Simulation summary

Calculations on hexagonal GdPdSn [P-62m, No. 189] with hybrid DFT (HSE06) yield a volume of 22 Å³/atom. Measurements on GdPdSn (Pnma) find a volume of 22.08 Å³/atom (diffraction).
With DFT (PBEsol), we obtain for monoclinic GeO7Sc2Si [P21, No. 4] a volume of 12 Å³/atom.
With PET-OMat-S (machine-learned potential), we obtain for Ir3RhCo4 [R3m] a volume of 13 Å³/atom.
With SevenNet-0 (machine-learned potential), we obtain for orthorhombic Ag3Cu3Sn2 [Pmm2, No. 25] a volume of 17 Å³/atom.
Calculations on hexagonal Ge2PdY3Zn3 [P-62m, No. 189] with r2SCAN+D3(BJ) yield a volume of 19 Å³/atom.
With PET-OMAD-S (machine-learned potential), we obtain for CsRbCa2As2 [P4mm] a volume of 35 Å³/atom.
Calculations on YAuAgAl [F-43m] with PET-OMAD-S (machine-learned potential) yield a volume of 19 Å³/atom.
Calculations on monoclinic ordered Sr0.5Ca0.5Si0.25Ge0.75N [Pm, No. 6] with DFT (r2SCAN) yield a volume of 17 Å³/atom.
Calculations on Ag3AsO3 [R3c] with DFT (r2SCAN) yield a volume of 14 Å³/atom.
With DFT (PBEsol), we obtain for Co3Cu4 [R3m] a volume of 11 Å³/atom.
With DFT (r2SCAN), we obtain for Ca2AgCu2 [C2/c] a volume of 21 Å³/atom.
With rVV10, we obtain for CuB2C8N8 [C2/m] a volume of 15 Å³/atom.
With PET-OMat-S (machine-learned potential), we obtain for hexagonal Al3MnSi2Y3 [P-62m, No. 189] (remark: not the ground state) a volume of 19 Å³/atom.
With PET-OMAD-S (machine-learned potential), we obtain for orthorhombic ordered Sn1.5Ge2.5C [Imm2, No. 44] a volume of 21 Å³/atom.
With PET-MAD-S 1.6 (machine-learned potential), we obtain for Mg4ScSe5 [I4/mmm] a volume of 21 Å³/atom.
With DFT (r2SCAN), we obtain for monoclinic C5HfNb2Ta2 [C2/m, No. 12] a volume of 11 Å³/atom.
With SevenNet-0 (machine-learned potential), we obtain for monoclinic HgMgTe3Zn [Cm, No. 8] a volume of 34 Å³/atom.
Calculations on monoclinic ordered ZnSiP1.5Sb0.5 [C2, No. 5] with optPBE-vdW yield a volume of 22 Å³/atom.
With PET-OMat-S (machine-learned potential), we obtain for triclinic As3Ga6PSb2 [P1, No. 1] a volume of 25 Å³/atom.
With r2SCAN+D3(BJ)-ATM, we obtain for tetragonal AgAs2PdSr [P4/nmm, No. 129] a volume of 21 Å³/atom.
Calculations on tetragonal ordered K0.25Rb0.75Cl2F [I4/mmm, No. 139] with PET-MAD-S 1.6+D3(BJ) (machine-learned potential) yield a volume of 26 Å³/atom.
Calculations on tetragonal GeIr2LaSi [I4mm, No. 107] with DFT (PBEsol) yield a volume of 18 Å³/atom.
Calculations on tetragonal AuCuIn6Pd8 [I4/mmm, No. 139] with DFT (PBEsol) yield a volume of 16 Å³/atom.
With PET-OMAD-S (machine-learned potential), we obtain for orthorhombic AuCu3Pd2Pt2 [Fmmm, No. 69] a volume of 14 Å³/atom.
With DFT (PBEsol), we obtain for monoclinic Co3FeMnPd3 [C2/m, No. 12] a volume of 13 Å³/atom.
With MACE-MPA-0 (machine-learned potential), we obtain for hexagonal MgNiSc [P-62m, No. 189] a volume of 18 Å³/atom.
With DFT (r2SCAN), we obtain for rhombohedral AuGaS2 [R-3m, No. 166] a volume of 20 Å³/atom.
With PET-OMat-S (machine-learned potential), we obtain for orthorhombic Al2Cu2InNi2 [Amm2, No. 38] a volume of 13 Å³/atom.
Calculations on tetragonal Al2GeTe [I-42d, No. 122] with DFT (r2SCAN) yield a volume of 27 Å³/atom.
With DFT (r2SCAN), we obtain for tetragonal AgCu2In2Sn [P-4m2, No. 115] a volume of 20 Å³/atom.
With DFT (r2SCAN), we obtain for Cd6S5O [R3] a volume of 24 Å³/atom.
With N12, we obtain for orthorhombic Al2Lu3NSc3 [Fmm2, No. 42] a volume of 21 Å³/atom.